PBE predicts that L12 LuAl3 [Pm-3m] ((001) biaxial strain, ε = +2%) has a DOS within ~0.2 eV of E_F of 0.372 states/eV per atom, a strain energy of 7.017 meV atom⁻¹ and a direction-averaged in-plane stress σ_ip (positive for tension) of 3.243 GPa.
PBE gives orthorhombic TiTaAl6 [Cmmm] ((001) biaxial strain, ε_∥ = +3%, ε_⊥ = 0) a DOS within ~0.2 eV of E_F of 0.294 states/eV per atom.
LDA predicts that Zr2CrSi6 [C222] (-3.6% biaxial strain in the (100) plane) has a DOS within ~0.2 eV of E_F of 0.296 states/eV per atom.
LDA gives rhombohedral Ag2Cu3NiSn2 [R3m] a DOS within ~0.2 eV of E_F of 0.351 states/eV per atom.
r2SCAN predicts that monoclinic Fe2CoNiB4 [Pm] ((001) biaxial strain, ε = +2%) (remark: doubtful) has a DOS within ~0.2 eV of E_F of 0.478 states/eV per atom, a spin polarisation of the electronic states near the Fermi level of -6.33 % and a highest spin magnetic moment among all atomic sites of 1.752 μB.
PBE gives tetragonal PdMn [P4/mmm] (at the lattice parameters of NiMn) a DOS within ~0.2 eV of E_F of 0.641 states/eV per atom, a spin polarisation of the electronic states near the Fermi level of -56.47 % and a highest spin magnetic moment among all atomic sites of 3.676 μB. As measured, unstrained PdMn (CuAuI type, P4/mmm) has an ordered moment of 4.4 μB (for Mn, 298 K, neutron diffraction).
optB88-vdW predicts that orthorhombic TaWCr2P4 [Amm2] (sheared by +2.25% between the [100] and [010] axes) has a DOS within ~0.2 eV of E_F of 0.435 states/eV per atom, a strain energy of 3.777 meV atom⁻¹ and a stress in shear of 3.836 GPa.
LDA gives orthorhombic NiCu [Cmmm] (at 12 gigapascals) (remark: doubtful) a DOS within ~0.2 eV of E_F of 0.819 states/eV per atom.
LDA gives B20 MnSi [P213] (+1% biaxial strain in the (111) plane) a DOS within ~0.2 eV of E_F of 0.714 states/eV per atom, a spin polarisation of the electronic states near the Fermi level of -36.43 % and a highest spin magnetic moment among all atomic sites of 1.144 μB. Experimentally, unstrained MnSi (cubic B20, P213) has an ordered moment of 0.4 μB (for Mn, helimagnetic ordered state).
PBEsol gives tetragonal RhPtTi2 [P4/mmm] a DOS within ~0.2 eV of E_F of 1.183 states/eV per atom, an average Fermi velocity of 3.469 10⁵ m/s, a direction-averaged Drude plasma frequency of 5.716 eV, a Drude ħω_p (ab-plane component) of 5.810 eV, a Drude plasma frequency for light polarized along c of 5.523 eV and a direction-averaged resistivity scaling figure of merit (ρ_0λ) of 6.290 10⁻¹⁶ Ω m².
PBE gives rhombohedral CdSnTe3 [R3m] (+4.5% strain applied along the [1-100] axis) a DOS within ~0.2 eV of E_F of 0.588 states/eV per atom, a strain energy of 6.750 meV atom⁻¹ and a σ_uniaxial (tensile > 0) of 1.588 GPa.
PBEsol gives orthorhombic TaNbAsP [Pmm2] (remark: doubtful) a DOS within ~0.2 eV of E_F of 0.145 states/eV per atom.
TPSS gives hexagonal Ti2Sn [P63/mmc] ((0001) biaxial strain, ε = +0.5%) (remark: doubtful) a DOS within ~0.2 eV of E_F of 0.576 states/eV per atom.
r2SCAN gives β-cobalt a DOS within ~0.2 eV of E_F of 0.694 states/eV per atom, an average Fermi velocity of 5.334 10⁵ m/s, a spin polarisation of the electronic states near the Fermi level of -65.55 % and a highest spin magnetic moment among all atomic sites of 1.952 μB. Experimentally, Co (cubic close-packed (fcc), nanocrystalline, Fm-3m) has an ordered moment of 1.8 μB (film, 21.6 nm, for Co, 300 K, SQUID magnetometry).
PBE gives orthorhombic SRO (SrRuO3) [Cmcm] a DOS within ~0.2 eV of E_F of 0.618 states/eV per atom.
PBEsol predicts that tetragonal SrIn2Ag [P4/mmm] (+3% strain applied along the [100] axis) has a DOS within ~0.2 eV of E_F of 0.385 states/eV per atom, an average Fermi velocity of 6.414 10⁵ m/s and a σ_uniaxial (tensile > 0) of 1.407 GPa.